At the optB88-vdW level, N substituting for O in Ti2OF5 (Imm2) (1 in 4) shows a density of states within about 0.4 eV of the Fermi level of 0.373 states/eV per atom, a spin polarisation near the Fermi level of 55.75 %, a net spin moment of the cell of 2.98 μB and a largest spin moment on one atom of 0.439 μB. According to DFT-LDA, NaH (Fm3̄m, no. 225) has a volume of 12.9 Å³ per atom. Measurements on it find a volume of 14.53 Å³/atom (diffraction). According to PET-MAD-S 1.6 (machine-learned potential), Ti₅CN₄ (I4/mmm, no. 139) (remark: without LO-TO splitting) has a top optical phonon of 603 cm⁻¹. At the r2SCAN meta-GGA level, the (112̄0) surface of hematite (Fe₂O₃) (4.7 Å thin film) shows a mean distance to the nearest neighbour of 1.853 Å, a distance between the film's outermost nuclei of 4.316 Å and a shortest distance between two atoms of 1.781 Å. According to r2SCAN+D3(BJ), TaSn₂Se₆ (C2/m, no. 12) has a lattice constant a of 16.95 Å, a lattice constant b of 3.694 Å, a lattice constant c of 7.610 Å, a density of 6.367 g/cm³, a mean distance to the nearest neighbour of 2.633 Å and a β of the conventional cell of 102.4 °. According to r2SCAN meta-GGA, a (100)-oriented Sr₄Sb₂N surface (I4/mmm, no. 139) (5.0 Å thin film) has a work function of 3.47 eV. At the PET-OMAD-S (machine-learned potential) level, La_Ba (14-fold site) in Ba₅Bi₃ (P6₃/mcm, no. 193) (1-in-20 replacement) shows a substitution energy of 0.92 eV. At the r2SCAN meta-GGA level, Ba substituting for Hf (12-fold site) in Hf5Te4 (I4/m) (1 in 15) shows a substitution energy of 3.17 eV.